Computed values

[BLYP] Ca4AsSe2Cl [I4/mmm]: volume = 27.6 A^3/atom
[DFT-PBEsol] intermetallic Rh₄NiFe₅ [P3m1]: volume = 12.3 A^3/atom
[r2SCAN+rVV10] V2MnS4Se2 [P3m1] (remark: doubtful): volume = 19.1 A^3/atom
[DFT-PBEsol] intermetallic IrPt₂Al₄ [C2/m]: volume = 15.4 A^3/atom
[DFT-HSE06] niobium chromium aluminum carbide Nb₃CrAl₂C₂ [P3m1]: volume = 13.5 A^3/atom
[DFT-r2SCAN] Zn2Si2PSb2As [C2], +1.5% biaxial strain in the (001) plane: volume = 24.1 A^3/atom
[PET-OMat-S (machine-learned potential)] UAuAs2 [P4/nmm]: volume = 20.0 A^3/atom
[DFT-PBEsol] intermetallic V₃Mo₄ [I4/mmm], (110) plane strained biaxially by -0.75%: volume = 14.1 A^3/atom
[rigid-ion Morse (force field)] B1 burnt lime: volume = 13.6 A^3/atom [experiment: volume = 13.97 Å³/atom (293 K, diffraction)]
[DFT-PBEsol] intermetallic NbV₂Pb₆ [C222]: volume = 22.3 A^3/atom
[vdW-DF3-opt2] barium lanthanum titanium oxide BaLaTi₂O₅ [P4/mmm]: volume = 13.5 A^3/atom
[PET-MAD-S 1.6 (machine-learned potential)] TiNb6Au [Amm2]: volume = 17.8 A^3/atom
[DFT-r2SCAN] intermetallic Cd₂AuZn₃ [R3̄m]: volume = 17.1 A^3/atom
[r2SCAN+rVV10] intermetallic Fe₆In₂SnPb₃ [Imm2], under 6 GPa (remark: not the ground state): volume = 17.9 A^3/atom
[DFT-PBEsol] intermetallic Ta₅Zr₂ [I4/mmm]: volume = 18.9 A^3/atom
[r2SCAN+D3(BJ)] hafnium tin selenide HfSn₄Se₁₀ [P3̄m1]: volume = 26.1 A^3/atom
[DFT-PBEsol] IrIn6O12 [R-3], +1% uniaxial strain along [0001]: volume = 12.3 A^3/atom
[PET-OMat-S (machine-learned potential)] tungsten titanium vanadium oxide W₂TiVO₈ [Cmmm] (remark: not the ground state; doubtful: it relaxed to a cell whose proportions differ from the given one's by over 8%): volume = 11.5 A^3/atom
[rigid-ion Morse (force field)] barium titanium tin oxide Ba₂TiSnO₆ [P4/mmm], ε_[001] = +0.75%, uniaxial: volume = 13.5 A^3/atom
[rev-vdW-DF2] intermetallic RuNiCu [Imm2], under 10 GPa: volume = 11.7 A^3/atom
[DFT-PBEsol] tantalum niobium tungsten carbide Ta₃NbW₂C₃ [P3m1], ordered, space group P3m1, 25% unlike pairs: volume = 13.2 A^3/atom
[DFT-PBEsol] ordered LaZnAl₀.₇₅In₀.₂₅ [Pm], ε_[100] = -1.5%, uniaxial: volume = 22.6 A^3/atom
[PET-MAD-S 1.6 (machine-learned potential)] Cd2Zn6S5Te3 [P3m1]: volume = 24.2 A^3/atom
[r2SCAN-L] MnPt4Pd3 [I4/mmm]: volume = 15.3 A^3/atom